DFT-LDA run on rock salt AlN with Ti on 4.17% of the cation sites and C on 4.17% of the anion sites, stress-free, one quasi-random Al46Ti2C2N46 cell (remark: not checked against measurements) finished: lattice parameter a = 4.029 angstrom
GGA-PBEsol run on layered hexagonal (held flat) AlN with Mg on 8.33% of the cation sites and Ti on 8.33% of the cation sites, stress-free, one quasi-random Al40Mg4Ti4N48 cell (remark: not checked against measurements) finished: lattice parameter a = 3.336 angstrom, lattice parameter c = 4.169 angstrom
GGA-PBEsol run on wurtzite AlN with 12.5% Sr and 12.5% Sn on the cation sublattice, zero external stress, random alloy modelled by one Al36Sr6Sn6N48 SQS (remark: not checked against measurements) finished: lattice parameter a = 3.264 angstrom, lattice parameter c = 5.215 angstrom
r²SCAN+rVV10 run on wurtzite Zn0.67Mg0.33O with Se on 8.33% of the anion sites, stress-free, one quasi-random Zn32Mg16O44Se4 cell (remark: not checked against measurements) finished: lattice parameter a = 3.296 angstrom, lattice parameter c = 5.266 angstrom
r2SCAN meta-GGA run on Li2ZnSi (space group P63/mmc) finished: lattice parameter a = 4.187 angstrom, c = 8.228 angstrom; vs observed: a = 4.246, c = 8.224 Å (X-ray diffraction)
r²SCAN+rVV10 run on polar orthorhombic (Pca21) Hf0.5Zr0.5O2 with Al on 12.5% of the cation sites, Ti on 6.25% of the cation sites and compensating vacancies on 3.12% of the O sites, stress-free, one quasi-random Hf13Zr13Al4Ti2O62 cell (remark: not checked against measurements; a more distorted form of the stress-free polar phase is lower) finished: lattice parameter a = 5.244 angstrom, b-axis lattice constant = 4.972 angstrom, lattice parameter c = 5.059 angstrom
GGA-PBEsol run on A15 Mo3Ge finished: lattice parameter a = 4.9077 angstrom; vs observed: a = 4.933 Å (A15)
HSE06 hybrid DFT run on AlN (wurtzite), Sc content 25% of all cation sites, adjacent basal planes filled in turn by Sc, Al36Sc12N48 periodic cell, no epitaxial constraint, relaxed lattice finished: lattice parameter a = 3.196 angstrom, lattice parameter c = 5.118 angstrom